DFT results

crystal & symmetry & case & theory & remark & result & measured \\
\hline
VMn5Sn10Sb2 & F222, orthorhombic & - & r2SCAN+rVV10 & - & rigidity modulus 37 GPa; E 93 GPa & - \\
PbBi7PdGa15O36 & P1, triclinic & - & r2SCANh & - & enthalpy of formation -1.76 eV atom⁻¹ & - \\
WCo6Al & Fm-3m, cubic & interstitial H & r2SCAN & - & E_b of one added H atom 0.06 eV; volume change on inserting one H atom 0.7 Å3; change in total cell magnetisation on addition of one hydrogen atom 0.44 μ_B; total moment difference M_tot(host) − M_tot(host + one H atom) -0.44 μ_B & - \\
ordered ZnGa2Se2.5S1.5 & Cm, monoclinic & - & r2SCAN & - & shallow-donor binding energy in the hydrogenic effective-mass approximation 30.0 meV; effective Bohr radius of a hydrogenic donor 25.2 Å; static relative permittivity ε_r screening a point charge 9.5 & - \\
CuMgBeAlS4 & P2_1/c, monoclinic & - & r2SCAN & - & V/N 18.9 Å³ per atom & - \\
TaPt2 & P-3m1, trigonal & - & r2SCAN & - & V/N 16.2 Å³ per atom & TaPt2 (Cmcm): volume 15.90 Å³/atom (diffraction) \\
Heusler Co2NbAl & - & - & r2SCAN & - & rigidity modulus 111 GPa; E 281 GPa & - \\
Na2Ge2O5 & P21/c & - & HSEsol & - & V/N 14.0 Å³ per atom & - \\
CdMnHf2O7 & Cmcm, orthorhombic & - & r2SCAN & - & rigidity modulus 108 GPa; E 277 GPa & - \\
ordered In0.5Ga1.5S3 & Pc, monoclinic & - & HSE06 & - & calculated energy gap 2.66 eV & - \\
LiAsN2 & I-42d, tetragonal & - & HSE06 & - & calculated direct gap E_g^dir 5.08 eV; calculated E_g^SOC 5.07 eV & - \\
olivine-type LiFeAsO4 & - & - & r2SCAN+U & - & calculated direct gap E_g^dir 2.18 eV & - \\
filled skutterudite BaIr4As12 & - & - & r2SCAN+rVV10 & - & net magnetization 0.00 μB per atom & - \\
Hf3CoPt2Sn3 & Imm2, orthorhombic & - & r2SCAN & the magnetic order is undecided & net magnetization 0.08 μB per atom & - \\
Ba2ZnGaAsO3 & P4/nmm, tetragonal & - & HSE06+D3 & - & net magnetization 0.00 μB per atom & - \\
Sr3SiO5 & P4/ncc, tetragonal & - & an estimate of Ce³⁺'s light (PBEsol ΔSCF and a learned potential's force constants) & - & estimated Ce³⁺ Stokes shift 0.29 eV; predicted full width at half maximum of each of the two Ce³⁺ emission sub-bands at room temperature 218 meV & - \\
Sr4Bi2O & I4/mmm, tetragonal & - & r2SCAN+rVV10 & - & V/N 31.2 Å³ per atom & - \\
NaBiS2 & I41/amd & - & r2SCAN & - & V/N 23.5 Å³ per atom & - \\
Ni(HNO3)(NO3)2 & Cc, monoclinic & - & r2SCAN+U+rVV10 & - & layer exfoliation energy 9.6 meV Å⁻² & - \\
NiO2 & R-3m & - & r2SCAN+U & - & enthalpy of formation -0.69 eV atom⁻¹ & - \\
Be3Rh2I12 & P622 & (10-12) surface & r2SCAN & may be polar & specific surface energy 0.09 J m-2 & - \\
cubic Laves phase LaAl2(3 1 1) slab & Fd-3m, cubic & - & r2SCAN & - & specific surface energy 1.14 J m-2 & - \\
ThTe2 & P-62m, hexagonal & - & r2SCAN+D4 & - & V/N 31.4 Å³ per atom & - \\
Mg2Cr8Ir4Pd9Ag & P4/mmm, tetragonal & - & r2SCAN & - & enthalpy of formation -0.29 eV atom⁻¹ & - \\